DFT results

Crystal  Symmetry  Case  experiment  Theory  Remark  Result
tetragonal TaVRh2  #123  -  -  AM05  -  cell volume per atom 14.3 Å³ per atom
La6AsP3Se2  C2  -  -  DFT-PBEsol  -  cell volume per atom 27.2 Å³ per atom
trigonal Al3P2As  #156  -  -  DFT-r2SCAN  -  wavenumber of the lowest-lying optical phonon at the Brillouin zone centre (negative if imaginary) 84.06 cm⁻¹; direction-averaged lattice contribution to the thermal conductivity at room temperature 59.48 W/(m K); lattice thermal conductivity perpendicular to the c axis at room temperature 68.41 W/(m K); κL along the c axis at room temperature 41.61 W/(m K); direction-averaged lattice contribution to the thermal conductivity at room temperature with every element isotopically pure 59.48 W/(m K)
rhombohedral RbCoF6  #166  -  -  DFT-PBEsol  -  mean density of states in a window of roughly ±0.2 eV centred on EF 0.888 states/eV per atom; spin polarization near EF -100 %; polycrystalline shear modulus in the Voigt-Reuss-Hill approximation 6.10 GPa; Young's modulus (Voigt–Reuss–Hill average) 16.19 GPa; single-crystal elastic constant C11 27.06 GPa; single-crystal elastic constant C12 12.20 GPa
ZrNi2Si2  I4/mmm  +1.5% uniaxial strain along [001]  unstrained ZrNi2Si2 (I4/mmm): a = 3.75, c = 9.68 Å (diffraction)  DFT-r2SCAN  -  lattice constant a 3.730 Å; unit-cell edge length c 9.786 Å; crystallographic density Dx 6.459 g cm⁻³; average nearest-neighbor distance 2.385 Å; d_min(Zr–first shell) 2.886 Å; longest center-to-vertex distance in the Zr coordination polyhedron 3.076 Å
orthorhombic AgCu3Al4  #65  -  -  r²SCAN+SOC  -  E_f -0.11 eV/atom
Cs2Rb2Li2BiSb  Pm  -  -  SevenNet-l3i5+D3(BJ) (machine-learned potential)  doubtful: it relaxed to a cell whose proportions differ from the given one's by over 8%  E_f -0.41 eV/atom
CsAgSnCl6  P312  -  -  PBEsol+SOC  doubtful: it includes the strain energy of another functional's geometry  E_f -1.13 eV/atom